## Hf3S4Se2 (space group No. 164), strained +1.5% in shear between [0001] and [1-100]
SevenNet-l3i5+D3(BJ) (machine-learned potential) results
strain energy per atom: 0.246 meV/atom
τ: 0.233 GPa

## NbTi2Si2Ge (space group No. 10)
WC results
calculated band gap E_g: 0.00 eV

## NiFe (space group P-6m2)
MEAM (force field) results
cell volume per atom: 11.5 Å3/atom
experimental value: NiFe (P4/mmm): volume 11.49 Å³/atom (diffraction)

## AlBNP (space group No. 8)
r2SCAN+rVV10 results
cell volume per atom: 12.7 Å3/atom

## ordered Hf0.5Zr0.5O2 (space group No. 88)
GGA-PBEsol results
compression modulus: 195 GPa

## CaNb2O6 (space group No. 136), (001) biaxial strain, ε = -3.6%
PW91 results
calculated band gap E_g: 2.14 eV

## CoPt3Si4 (space group No. 6), strained +3% in shear between [010] and [001]
LDA results
mean density of states in a window of roughly ±0.2 eV centred on E_F: 0.268 states/eV per atom

## zinc-blende Si0.5Ge0.5
GGA-PBEsol results
cell volume per atom: 21.3 Å3/atom

## SnSSe (space group No. 10), uniaxial [001] strain of +3%
PBE+D3(BJ) results
remark: doubtful
ε(0): 19.6

## Al4AsP3 (space group P-43m)
GGA-PBE results
formation energy per atom: -0.59 eV atom⁻¹

## quartz-type BeF2 (space group No. 152)
HSE06@PBE results
calculated band gap E_g: 10.44 eV

## Sn2CGe (space group P3m1)
vdW-DF results
mean density of states in a window of roughly ±0.4 eV centred on E_F: 0.284 states/eV per atom

## cubic PbZrO3
GGA-PBE results
remark: doubtful
directionally averaged hole effective mass (harmonic mean): 1.635 m0

## NiBr2, sheet
LDA results
calculated band gap E_g: 0.50 eV

## SnSi2Ge3 (space group No. 119), biaxially strained by +3% in the (001) plane, cell otherwise fixed
HSE results
calculated band gap E_g: 0.63 eV

## GeZnO2 (space group No. 65)
GGA-PBE results
calculated E_g^dir: 0.879 eV

## SnGa4Te7 (space group No. 164)
PBE+D3(BJ) results
cell volume per atom: 26.7 Å3/atom

## ordered W0.75Mo0.25O3 (space group No. 25), (001) biaxial strain, ε = +0.75%
HSE06@PBE results
calculated E_g^dir: 1.959 eV

## CoPd2Fe (space group P2/m)
EAM (force field) results
lowest optical-branch frequency at the BZ center (negative for an imaginary mode): 83.50 cm-1

## CdI2-type HfSe2, (0001) biaxial strain, ε = -1%
PBE+D3(BJ) results
strain energy per atom: 2.284 meV/atom
⟨σ_∥⟩ (tension positive): -1.480 GPa

## ordered Ba0.5Sr0.5Sb2O6 (space group No. 10)
MACE-MPA-0 (machine-learned potential) results
lowest optical-branch frequency at the BZ center (negative for an imaginary mode): 63.63 cm-1

## wurtzite BeS
GW (G₀W₀@LDA) results
calculated band gap E_g: 5.21 eV
experimental value: BeS (F-43m): band gap 5.5 eV

## InAl2P3 (space group P3m1), -1.2% biaxial strain in the (0001) plane
GGA-PBE results
calculated band gap E_g: 1.16 eV

## PbZnSSe (space group No. 187)
rev-vdW-DF2 results
a-axis lattice constant: 4.033 angstrom
length of lattice vector c: 16.69 angstrom
theoretical density: 5.422 g cm⁻³
⟨d_NN⟩: 2.528 angstrom

## SbNb2AsO10 (space group Pm), +3.6% biaxial strain in the (001) plane
GGA-PBE results
cell volume per atom: 14.3 Å3/atom

## monoclinic Ga2S3
GGA-PBE results
calculated band gap E_g: 1.82 eV
experimental value: band gap 3.05 eV (monoclinic, single crystal, 300 K, thermoreflectance)

## ordered Cd0.5Zn0.5O (space group No. 156)
r²SCAN results
cell volume per atom: 13.9 Å3/atom

## Ti2HfCN2 (space group No. 44)
PET-MAD-S 1.6 (machine-learned potential) results
cell volume per atom: 10.6 Å3/atom

## RuAl (space group No. 123), in the unit cell of RuNi
GGA-PBEsol results
lowest optical-branch frequency at the BZ center (negative for an imaginary mode): 281.6 cm-1

## ordered W0.5Mo0.5SeTe, two-dimensional structure
HSEsol results
EA: 3.66 eV

## NiSi2 (space group Fm-3m), +1.8% shear strain between [001] and [110]
PET-OMat-S (machine-learned potential) results
lowest optical-branch frequency at the BZ center (negative for an imaginary mode): 287.4 cm-1

## CuGaSTe (space group No. 160)
GGA-PBEsol results
a-axis lattice constant: 3.969 angstrom
length of lattice vector c: 19.59 angstrom
theoretical density: 5.461 g cm⁻³
⟨d_NN⟩: 2.344 angstrom
distance from sulfur to the furthest atom in its first coordination sphere: 2.317 angstrom